Computed values

DFT-r2SCAN predicts that substitutional Zr on the Bi site (Zr_Bi) in tetragonal scheelite BiVO₄ (I4₁/a) (substitution level 1/4) has an a-axis length of 5.069 Å, a length of lattice vector c of 11.34 Å, an average distance from the dopant site to its 8 nearest neighbors of 2.251 Å and a relative change in volume per atom of -4.426 %.
DFT-r2SCAN gives In substituting for Si (10-fold site) in Ta5Si3 (Fmmm) (1 in 12) an a-axis length of 9.293 Å, a b-axis length of 9.293 Å, a length of lattice vector c of 11.90 Å, an average distance from the dopant site to its 10 nearest neighbors of 2.855 Å and a relative change in volume per atom of 1.662 %.
DFT-r2SCAN gives Ge substituting for Sb in Th3Sb4 (I-43d) (1 in 16) an a-axis length of 9.431 Å, an average distance from the dopant site to its 9 nearest neighbors of 3.304 Å and a relative change in volume per atom of -1.051 %.
DFT-r2SCAN predicts that InGa6N7 (R3) has an a-axis length of 8.555 Å and a length of lattice vector c of 7.928 Å.
DFT-r2SCAN gives Cd substituting for Ti in Ti4O5 (I4/m) (6.25% Cd) an a-axis length of 6.690 Å, a length of lattice vector c of 4.133 Å, an average distance from the dopant site to its 6 nearest neighbors of 2.213 Å and a relative change in volume per atom of 2.586 %.
DFT-r2SCAN predicts that substitutional Y on the W site (YW) in triclinic CuWO₄ (P1̄) (substitution level 1/4) (remark: not the ground state) has an a-axis length of 4.699 Å, a b-axis length of 4.996 Å, a length of lattice vector c of 5.861 Å, an average distance from the dopant site to its 6 nearest neighbors of 2.257 Å and a relative change in volume per atom of 1.690 %.
DFT-r2SCAN predicts that Te substituting for P (4-fold site) in Y2Ir4CuP3 (P-4m2) (1 in 12) has an a-axis length of 4.038 Å, a length of lattice vector c of 9.988 Å, an average distance from the dopant site to its 4 nearest neighbors of 2.614 Å and a relative change in volume per atom of 1.753 %.
DFT-r2SCAN predicts that rhombohedral In₂TeSe (R3̄m) has an a-axis length of 4.293 Å, a length of lattice vector c of 20.82 Å, a density ρ of 6.538 g/cm3, a mean distance to the closest neighbouring atom of 2.996 Å and a shortest nearest-neighbor distance of 2.964 Å.
DFT-r2SCAN predicts that substitutional Ge on the Pb site (GePb) (site 3 of 3) in orthorhombic Pb₅Sn₃Te₈ (Cmmm) (substitution level 1/10) (remark: doubtful: the cells may differ in a second way, such as a distortion that only some of them made, so their differences needn't come from the stated change) has an a-axis length of 12.89 Å, a b-axis length of 12.99 Å, a length of lattice vector c of 6.445 Å, an average distance from the dopant site to its 6 nearest neighbors of 3.129 Å and a relative change in volume per atom of -0.716 %.
DFT-r2SCAN predicts that WP2 (C2/m) has an a-axis length of 8.483 Å, a b-axis length of 3.190 Å, a length of lattice vector c of 7.475 Å and a cell angle beta (conventional cell) of 119.3 °. Experimentally, it has a = 8.49, b = 3.162, c = 7.456 Å (alpha, monoclinic OsGe2-type, single crystal, single-crystal X-ray diffraction, on the paper's own axes).
DFT-r2SCAN predicts that MgPb2SSe2 (Imm2) has an a-axis length of 4.091 Å, a b-axis length of 5.957 Å and a length of lattice vector c of 12.61 Å.
DFT-r2SCAN gives orthorhombic Sc₄BiS₃ (Pmmm) an a-axis length of 3.801 Å, a b-axis length of 5.492 Å, a length of lattice vector c of 7.741 Å, a density ρ of 4.984 g/cm3, a mean distance to the closest neighbouring atom of 2.644 Å and a mean S–neighbor distance (6 nearest neighbors) of 2.687 Å.
DFT-r2SCAN predicts that Au substituting for Ag (site 1 of 3) in Ag5Cu4 (R3) (20% Au) has an a-axis length of 4.823 Å, a length of lattice vector c of 19.95 Å, an average distance from the dopant site to its 12 nearest neighbors of 2.778 Å and a relative change in volume per atom of 0.270 %.
DFT-PBEsol gives Zn substituting for Pt in L12 Fe3Pt (Pm-3m) (25% Zn) an a-axis length of 3.653 Å, an average distance from the dopant site to its 12 nearest neighbors of 2.562 Å and a relative change in volume per atom of -1.638 %.
DFT-r2SCAN gives substitutional Mg on the Li site (MgLi) in cubic Li₃TaO₄ (I4̄3m) (substitution level 1/12) an a-axis length of 8.423 Å, an average distance from the dopant site to its 6 nearest neighbors of 2.093 Å and a relative change in volume per atom of 0.655 %.
DFT-r2SCAN predicts that Y5Sc3 (P4mm) has an a-axis length of 4.982 Å and a length of lattice vector c of 9.665 Å.
DFT-r2SCAN gives rhombohedral Sc₃Hf₅N₈ (R3̄m) an a-axis length of 6.380 Å and a length of lattice vector c of 15.63 Å.
DFT-HSE06 predicts that substitutional Se on the O site (SeO) (site 3 of 3) in monoclinic Na₃InP₂O₈ (C2/m) (substitution level 1/24) has an a-axis length of 8.773 Å, a b-axis length of 5.614 Å, a length of lattice vector c of 7.138 Å, an average distance from the dopant site to its nearest neighbor of 2.179 Å and a relative change in volume per atom of 4.814 %.
DFT-PBEsol gives tetragonal Pd₂NiSn (P4/mmm) an a-axis length of 3.892 Å, a length of lattice vector c of 3.881 Å, a density ρ of 11.03 g/cm3, a mean distance to the closest neighbouring atom of 2.748 Å and a mean Ni–neighbor distance (12 nearest neighbors) of 2.749 Å.
DFT-r2SCAN gives monoclinic Pt₂Pd₅ (C2/m) an a-axis length of 8.753 Å, a b-axis length of 3.916 Å and a length of lattice vector c of 6.180 Å.
DFT-PBEsol predicts that trigonal Nb₂C (P3̄m1) has an a-axis length of 3.108 Å, a length of lattice vector c of 4.947 Å, a density ρ of 7.940 g/cm3, a mean distance to the closest neighbouring atom of 2.179 Å and a shortest nearest-neighbor distance of 2.179 Å. When it is measured, a = 3.128, c = 4.974 Å (Mo2C type, pseudohexagonal) and the density is 7.85 g/cm³ (Mo2C type, x-ray).
DFT-r2SCAN gives substitutional Pb on the Al site (PbAl) (site 2 of 3) in trigonal GaAl₃As₄ (P3m1) (substitution level 1/12) an a-axis length of 4.038 Å, a length of lattice vector c of 13.28 Å, an average distance from the dopant site to its 4 nearest neighbors of 2.726 Å and a relative change in volume per atom of 2.624 %.
DFT-r2SCAN predicts that trigonal ScAg₃Zn₈ (P3m1) (remark: doubtful: the k-mesh, or the interpolation on it, may be too coarse) has an a-axis length of 5.044 Å and a length of lattice vector c of 8.398 Å.
DFT-r2SCAN predicts that substitutional Cd on the Li site (CdLi) in tetragonal RbLiZnO₂ (I4̄m2) (substitution level 1/5) has an a-axis length of 3.579 Å, a length of lattice vector c of 11.79 Å, an average distance from the dopant site to its 4 nearest neighbors of 2.239 Å and a relative change in volume per atom of 8.003 %.